Computed values

According to r2SCAN+rVV10, Bi2GeTe4 [#166] has a calculated density of 7.31 g/cc and an E_coh of 2.93 eV per atom. Experimentally, Bi2GeTe4 (R-3m) has a density of 7.54 g/cm³ (hexagonal). At the HSE level, MgBe2N2 [#164] shows a V/N of 7.5 A^3/atom. In the lab, it shows a volume of 7.70 Å³/atom (diffraction). According to r²SCAN, Sr2PdSiC6 [#187] has a solar absorptance of a flat surface of 42 %, a localized surface plasmon resonance quality factor −ε1/ε2 at 800 nm of 1.15, an optical reflectivity at a wavelength of 800 nm of 65 %, a visible light transmittance of a film 10 nm thick of 64 % and a reflectivity difference ΔR between polarisations at λ = 800 nm of 52 points. According to r²SCAN, ThAl3 [P63/mmc] has a solar absorptance of a flat surface of 34 %, a localized surface plasmon resonance quality factor −ε1/ε2 at 800 nm of 0.14, an optical reflectivity at a wavelength of 800 nm of 67 % and a visible light transmittance of a film 10 nm thick of 15 %. At the optB86b-vdW level, Y(OH)2Br [P21/m] shows a calculated density of 4.45 g/cc and an energy above the lowest-energy combination of other phases of -37 meV per atom. According to r²SCAN, tetragonal chromium monoboride [#141] has a solar absorptance of a flat surface of 38 %, a localized surface plasmon resonance quality factor −ε1/ε2 at 633 nm of 0.29, an optical reflectivity at a wavelength of 633 nm of 58 %, a reflectivity difference ΔR between polarisations at λ = 633 nm of 2 points and a middle principal plasma frequency normalised by the highest of 0.98. At the DD-r2SCANH with spin-orbit coupling level, La2BeO4 [#14] shows a smallest vertical gap relative to the band gap Eg, both from DD-r2SCANH of 0.02 eV. According to HSE, Rb2PtAs2 [#63] has a computed lowest direct bandgap of 1.21 eV. At the r²SCAN level, CsLuGaF7 [#99] (remark: without LO-TO splitting) shows a highest optical phonon frequency at Γ of 659 cm^-1. According to HSE, RbNb3O8 [#63] has a computed lowest direct bandgap of 4.28 eV. At the r²SCAN level, LiIr2Ge [#225] shows a phonon-limited resistivity at room temperature along the most conductive direction (r2SCAN) of 2.89 μΩ·cm, a maximum-to-minimum directional resistivity ratio from the r²SCAN functional of 1, a Ziman resistivity ρe-ph at T = 77 K (r²SCAN) of 0.47 μΩ·cm, a temperature coefficient of the phonon-limited resistivity at room temperature in r2SCAN of 0.368 % per K, a Drude scattering time τ at room temperature of 31.2 fs and an unscreened plasma frequency ωp from the r²SCAN functional of 7.37 eV. At the r²SCAN level, titanium orthosilicate (TiSiO4) [#82] (remark: without LO-TO splitting) shows a highest optical phonon frequency at Γ of 1081 cm^-1. At the r2SCAN+rVV10 level, Sc2NbAlC [#123] shows a ν_NQR of the highest-frequency ⁹³Nb line of 39.58 MHz. According to r²SCAN, Cd2OBr2 [#119] has a ΔEf of -1.02 eV per atom. According to GGA-PBEsol, MgAl [#129] has a ΔEf of 0.03 eV per atom. According to PBEsol, for the best-conducting or the mean polarisation, CaNiZnSi [#63] (wavelength: 633, thickness: 10) (remark: above a zero of ε1 at 3.07 eV that is too damped to count) has a lowest plasmon excitation energy (polarization-averaged or polarized along the best-conducting direction) of 13.95 eV.